{"formula": "Lu2O3(0001) surface", "sg": "#164", "case": "11.3 Å thick film", "xc": "DFT-r2SCAN", "calculated minimum direct band gap [eV]": 4.839, "measured": "bulk Lu2O3 (Ia-3): band gap = 5.79 eV (optical spectra)"}
{"formula": "LiCl", "case": "(110) film, about 7 Å thick", "xc": "DFT-PBEsol", "calculated minimum direct band gap [eV]": 5.171}
{"formula": "PbCdSeTe", "sg": "#160", "xc": "revTPSS", "calculated minimum direct band gap [eV]": 0.917}
{"formula": "MgZnPI(11-20) surface", "sg": "#156", "case": "8.5 Å thick film", "xc": "DFT-HSE06", "calculated minimum direct band gap [eV]": 2.578}
{"formula": "Th2S3-type Ti2O3", "sg": "Pnma", "case": "(100) surface, 3.9 Å film", "xc": "LDA+U", "calculated minimum direct band gap [eV]": 0.538}
{"formula": "Ba2SnPbO6", "sg": "I4/m", "case": "(100) surface, 8.9 Å film", "xc": "DFT-r2SCAN", "calculated minimum direct band gap [eV]": 0.990}
{"formula": "NaBiSe2(11-20) surface", "sg": "#160", "case": "7.4 Å thick film", "xc": "DFT-PBE", "calculated minimum direct band gap [eV]": 1.512}
{"formula": "GaAl2As3", "case": "(100) surface slab, approx. thickness: 8 Å, orientation: {110} (parent cubic basis)", "xc": "DFT-PBE", "calculated minimum direct band gap [eV]": 1.531}